Q: What does DFT-HSE06 give for marcasite-type osmium diantimonide?
A: The calculated bandgap is 0.96 eV.
Measurements on it find a band gap of 0.2 eV.

Task: estimate the DFT (LDA) result for monoclinic Ga2S3 [Cc].
Answer: volume 20.4 Å³/atom
Experimentally, it has a volume of 21.34 Å³/atom (294 K, diffraction).